First-principles data

| crystal | space group | case | method | remark | result | measured |
|---|---|---|---|---|---|---|
| Ca2Pd3NiAs4 | P-4m2 | neutral Ni interstitial, 30-atom cell | DFT (LDA) | - | average DOS within approximately ±0.4 eV of the Fermi level 0.495 states/eV per atom | - |
| Ti₈Co₂PdSb₄ | C2 | Ta_Ti defect, 1 in 16 | DFT-PBEsol | - | average DOS within approximately ±0.4 eV of the Fermi level 0.930 states/eV per atom | - |
| WRuCo₂ | P4/mmm | - | DFT-r2SCAN | - | average DOS within approximately ±0.4 eV of the Fermi level 0.750 states/eV per atom | - |
| Pd3Te4 | I41/amd | Pt substituting for Pd (4-fold site), 1 in 12 | DFT-PBEsol | - | average DOS within approximately ±0.4 eV of the Fermi level 0.542 states/eV per atom | - |
| MgHfCuZn | F-43m | - | optB86b-vdW | doubtful | average DOS within approximately ±0.4 eV of the Fermi level 0.376 states/eV per atom | - |
| ZnC | P63/mmc | Ni substituting for Zn, 6.25% Ni | DFT (LDA) | - | average DOS within approximately ±0.4 eV of the Fermi level 0.176 states/eV per atom | - |
| BiAsSe | Pnma | Sn_As defect, 1 in 8 | optB86b-vdW | - | average DOS within approximately ±0.4 eV of the Fermi level 0.196 states/eV per atom | - |
| Ra₂YMoO₆ | Fm-3m | neutral V_O defect, 30-atom cell | DFT-HSE06 | - | average DOS within approximately ±0.4 eV of the Fermi level 0.411 states/eV per atom | - |
| Mg₃Y₃AgCuZn | P-6 | neutral Mg_Y defect, 27-atom cell | SG4 | - | average DOS within approximately ±0.4 eV of the Fermi level 0.780 states/eV per atom | - |
| RuPd₇ | Fm-3m | neutral V_Pd defect (next to 12 Pd), 32-atom cell | DFT-PBEsol | - | average DOS within approximately ±0.4 eV of the Fermi level 1.566 states/eV per atom | - |
| Sc₃Ni₄Ge₄ | Immm | As_Ge defect (9-fold site), 1 in 12 | DFT-r2SCAN | - | average DOS within approximately ±0.4 eV of the Fermi level 0.493 states/eV per atom | - |
| manganese aluminium boride MAB phase | - | - | DFT-r2SCAN | - | average DOS within approximately ±0.4 eV of the Fermi level 0.398 states/eV per atom; spin polarization around the Fermi energy 38.39 %; maximum local spin moment 0.520 μ_B | ordered moment 0.71 μB (for Mn, 1.6 K, neutron powder diffraction) |